[HISS] Ca3LaFe4C4 (#107): volume = 16.4 Å³/atom
[r2SCAN] Zr2Ru3Sn (P-3m1): formation energy = -0.69 eV/atom
[LDA] NaGaO2 (#122): volume = 12.7 Å³/atom [measured: NaGaO2 (Pna21): volume = 13.12 Å³/atom (diffraction)]
[SevenNet-l3i5 (machine-learned potential)] ZrTiNb2N4 (#47): bulk modulus = 276 GPa
[r2SCAN+rVV10] GeO (#44), under 1 GPa pressure: lowest optical phonon at the zone centre (negative if imaginary) = 132.0 cm⁻¹
[PBEsol] spinel CdIn2O4 (#227), -1% [001] uniaxial strain: theoretical band gap = 0.97 eV
[GW (G0W0@HSE06)] Al5C3N (P63mc): theoretical smallest direct gap = 2.687 eV
[r2SCAN] Na2LaAgI6 (P-3m1): density = 3.008 g/cm³, mean distance to the nearest neighbour = 3.039 Å, lattice constant a = 9.381 Å, lattice constant c = 7.635 Å, mean distance from the Na site to its 12 nearest neighbours = 5.009 Å
[rigid-ion Morse (force field)] Zn2SnSiO6 (#146): elastic constant C44 = 88.99 GPa, Poisson's ratio (Hill average) = 0.308, longitudinal speed of sound in a polycrystal = 7.413 km/s, transverse speed of sound in a polycrystal = 3.905 km/s, elastic Debye temperature = 606.2 K
[HSE06] La2YGa (P4/mmm), on the lattice of La2YSn: theoretical band gap = 0.00 eV
[PBEsol] CaYAgSSe2 (#63): formation energy = -1.53 eV/atom
[PET-OMAD-S (machine-learned potential)] Sc2RuAl (#225): bulk modulus = 113 GPa
[HSE06] HfIrGe (P-6m2): volume = 16.4 Å³/atom
[r2SCAN] CoNi8 (#139): lattice constant a = 7.371 Å, lattice constant c = 3.490 Å, density = 9.255 g/cm³, mean distance to the nearest neighbour = 2.443 Å
[r2SCAN] LaYSeS (#160): density of states within about 0.2 eV of the Fermi level = 0.417 states/eV per atom, mean Fermi velocity = 4.782 10⁵ m/s, Drude plasma energy (mean over directions) = 3.562 eV, Drude plasma energy (in the basal plane) = 4.028 eV, Drude plasma energy (along c) = 2.373 eV, resistivity times mean free path, ρλ (mean over directions) = 23.22 10⁻¹⁶ Ω m²
[HLE17] La2FeAlO6 (#87), ε_biax = +1.5% in the (001) plane (remark: not the ground state): largest spin moment on one atom = 4.004 μB
[PBEsol+DMFT] TaNb3 (#10): largest lasting moment of a d shell in the paramagnet = 0.125 μB, largest instantaneous moment of a d shell = 1.740 μB, mass enhancement of the quasiparticles = 1.091
[PBEsol] HfZr3CN3 (#156): theoretical band gap = 0.00 eV
[PET-OMat-S (machine-learned potential)] MgGa2S3Te (#1): volume = 25.4 Å³/atom
[PBEsol] SrNiBr6 (#166), constrained to the RaNiBr6 lattice (remark: without LO-TO splitting): highest zone-center phonon = 253 cm-1
[r2SCAN+D3(BJ)] SrAl2O4 (#62): volume = 10.0 Å³/atom [measured: SrAl2O4 (P21): volume = 13.71 Å³/atom (diffraction)]
[r2SCAN+D3(BJ)] La6LuScO2 (Fm-3m), +0.5% biaxial strain in the (001) plane: density of states within about 0.2 eV of the Fermi level = 0.820 states/eV per atom, energy relative to the unstrained cell = 0.396 meV/atom, mean in-plane stress, positive in tension = 0.491 GPa
[optPBE-vdW] TiTa2Mo3 (P4/mmm) (remark: without LO-TO splitting): highest zone-center phonon = 261 cm-1
[HSE06] Mg2LaTaO6 (#12): theoretical smallest direct gap = 4.685 eV